First-principles data

Task: estimate the r²SCAN+rVV10 result for LiH<sub>6</sub>AsO<sub>6</sub> (P1).
Answer: net magnetization 0.0 Bohr magnetons per atom

Task: estimate the r2SCAN result for Li2NbMoO4 (P-6m2).
Answer: largest atomic magnetic moment 0.40 μB, spontaneous magnetization 0.00 T, absolute DOS spin polarization at E<sub>F</sub> 0.0 % and ferromagnetic stabilization energy relative to the lowest competing magnetic order -4 meV per magnetic atom

Task: estimate the r2SCAN result for HfNi<sub>6</sub>Be<sub>6</sub> (C2/m).
Answer: volume per atom 10 A^3/atom

Task: estimate the r²SCAN+rVV10 result for Sr<sub>3</sub>PtI<sub>4</sub> (P6<sub>3</sub>/m) (remark: the crystal is unstable).
Answer: reaction energy for release of solid iodine 2.12 eV per I atom

Task: estimate the r²SCAN+U result for Na<sub>2</sub>Mn<sub>2</sub>Cl<sub>7</sub> (C2/m).
Answer: net magnetization 0.8 Bohr magnetons per atom

Q: What does r²SCAN+U give for MnVO3F3 (R3)?
A: The ΔE<sub>f</sub> is -2.4 eV/atom.

Task: estimate the r2SCAN result for FeCoAl (Cmmm).
Answer: largest atomic magnetic moment 2.87 μB, spontaneous magnetization 1.17 T, absolute DOS spin polarization at E<sub>F</sub> 17 % and ferromagnetic stabilization energy relative to the lowest competing magnetic order 12 meV per magnetic atom

Q: What does r2SCAN give for Ni<sub>2</sub>FeS<sub>3</sub> (R-3)?
A: The ΔE<sub>f</sub> is -0.5 eV/atom.

Q: What does QSGW with the vertex give for Na3TaS4 (P-43m)?
A: The quasiparticle band gap from QSGW including vertex corrections is 5.96 eV and the lowest direct QP bandgap (QSGW incl. vertex correction) is 6.07 eV.

Q: What does r²SCAN+rVV10 give for NaNi<sub>3</sub>AlO<sub>8</sub> (P-3m1)?
A: The bulk modulus is 89 GPa.

Q: What does PBE give for La<sub>2</sub>O<sub>2</sub>(TeO<sub>3</sub>) (P2<sub>1</sub>)?
A: The volume per atom is 18 A^3/atom.

Q: What does r²SCAN+U give for BaYCo2O5 (P4/mmm)?
A: The volume per atom is 13 A^3/atom.
Experiment gives it a volume of 12.61 Å³/atom (diffraction).

Task: estimate the r²SCAN+U result for MnTi(BO<sub>3</sub>)<sub>2</sub> (R-3) (remark: the magnetic order is undecided).
Answer: net magnetization 0.0 Bohr magnetons per atom

Task: estimate the PBE result for MnFeCo<sub>2</sub>As<sub>2</sub> (P2<sub>1</sub>/m).
Answer: density 8.31 g/cm3, energy relative to competing phases 31 meV atom⁻¹, cohesive energy E<sub>c</sub> 4.32 eV/atom and N(E<sub>F</sub>) 0.44 per eV per atom

Task: estimate the PBE result for Tl<sub>2</sub>BiF<sub>5</sub> (C2/c).
Answer: density 7.03 g/cm3, energy relative to competing phases -2 meV atom⁻¹ and cohesive energy E<sub>c</sub> 3.64 eV/atom

Task: estimate the r²SCAN+U result for KFeTi<sub>3</sub>O<sub>8</sub> (Cm).
Answer: computed energy gap 2.7 eV